DFT results

With r²SCAN, we obtain for SrCaTi2O6 (space group I-42m) (-1.2% biaxial strain in the (001) plane) a volume of 11.4 Å³/atom.
With SevenNet-l3i5 (machine-learned potential), we obtain for AlPb2BiO6 (space group Fm-3m) a volume of 13.3 Å³/atom.
With HSE06, we obtain for BaSrTi2O6 (space group Amm2) (+3.6% shear strain between [010] and [001]) a calculated smallest direct gap of 3.888 eV. In the lab, BaSrTi2O6 (alloy, Pm-3m) shows a smallest direct gap of 3.96 eV (film, optical transmittance).
Calculations on CoPt3GeSi3 (space group Pm) with SevenNet-0 (machine-learned potential) yield a formation energy of -0.62 eV/atom.
Calculations on ZnBe2N2 (space group P-3m1) with PBEsol (remark: doubtful) yield an electron effective mass of 0.33 m_e.
Calculations on ZnHfTa2O8 (space group P2) with LDA yield an electron effective mass of 1.41 m_e.
With PBEsol, we obtain for Sn2BiTaO6 (space group R-3) a volume of 14.8 Å³/atom.
With LAK, we obtain for B1 yttrium monosulfide a density of states within about 0.2 eV of the Fermi level of 0.463 states/eV per atom and a mean Fermi velocity of 8.641 10⁵ m/s.
With PBE+D3(BJ), we obtain for TaMoSe3S (space group P3m1) a density of states at the Fermi level of 0.516 states/eV per atom.
Calculations on NaGe2N3 (space group Cmc21) (-0.75% [010] uniaxial strain) with optB88-vdW yield a calculated band gap of 2.38 eV.
Calculations on GaBSb2 (space group P3m1) with PET-OMAD-S (machine-learned potential) yield a formation energy of 0.28 eV/atom.
Calculations on SrPtSb (space group P-6m2) (+1.5% biaxial strain in the (0001) plane) with r²SCAN (remark: doubtful) yield an energy relative to the unstrained cell of 7.555 meV/atom.